Compound	Symmetry	System	Theory	Remark	Computed E_g^dir [eV]	experiment
GaAl4P2As3(100) surface	No. 44	d_slab = 5.9 Å	HSE06	-	1.153	-
SrCuAs(11-20) surface	No. 194	d_slab = 4.2 Å	LDA	-	0.857	-
InAlTe3(010) surface	No. 9	d_slab = 19.3 Å	PBEsol	-	1.218	-
LaHCl2	No. 160	-	HISS+SOC	-	6.339	-
YZnAsO(11-20) surface	No. 166	d_slab = 5.9 Å	HISS	-	2.047	bulk YZnAsO (P4/nmm): band gap = 1.9 eV (optical)
In3AlAs4(11-20) surface	No. 156	d_slab = 10.5 Å	HISS	-	1.922	-
Rb2AgAuH6(100) surface	No. 139	d_slab = 5.8 Å	HSE06	-	4.077	-
SrPdTe	No. 187	-	HSE06	doubtful	0.501	-
Al2O3(010) surface	No. 14	d_slab = 18.0 Å	rVV10	-	3.133	bulk Al2O3 (sapphire, R-3c): band gap = 9.0 eV (300 K)
Ga2Te5	No. 12	-	rVV10	-	0.552	Ga2Te5 (I4/m): smallest direct gap = 1.36 eV (film, optical absorption corrected for scattering)
Sr2HfPbO6(010) surface	No. 14	d_slab = 8.8 Å	HSE06	-	3.247	-
K2HSBr	P21/m	(010) surface, 12.0 Å film	HSE12s	-	4.074	-
Pb4SnSSe4(100) surface	No. 87	d_slab = 9.5 Å	HSE06	-	1.430	-
Fr4TlBr5(110) surface	No. 79	d_slab = 16.0 Å	HSE06	-	4.649	-
ThS2	Fm-3m	-	EV93	-	2.986	-
Rb2MgClBr3(100) surface	No. 71	d_slab = 5.0 Å	HSE12+SOC	-	5.430	-
AlGeO3(11-20) surface	No. 162	d_slab = 9.7 Å	r2SCAN	-	2.897	-
Mg2Al2Se5	No. 164	atomically thin sheet, 1L	evGW0@PBEsol	-	3.264	-
Cs4BeP2	No. 166	-	HSE06	-	1.990	-
CoTeI	No. 12	atomically thin sheet, 1L	HSEsol	-	1.777	-
Sc3NO3(010) surface	No. 11	d_slab = 4.7 Å	HSE12	-	3.782	-
SrZnSb2	I4/mmm	(100) surface, 4.4 Å film	HISS	-	0.998	-
TeSe	P212121	(001) surface, 16.8 Å film	HSE06	-	1.038	bulk Se0.5Te0.5 (alloy, P3121): optical gap = 0.75 eV (approximate, nominal composition, optical absorption)
BaNb2O6(010) surface	No. 12	d_slab = 7.8 Å	HSE06	-	5.237	bulk BaNb2O6 (C2221): band gap = 3.84 eV (powder, diffuse reflectance)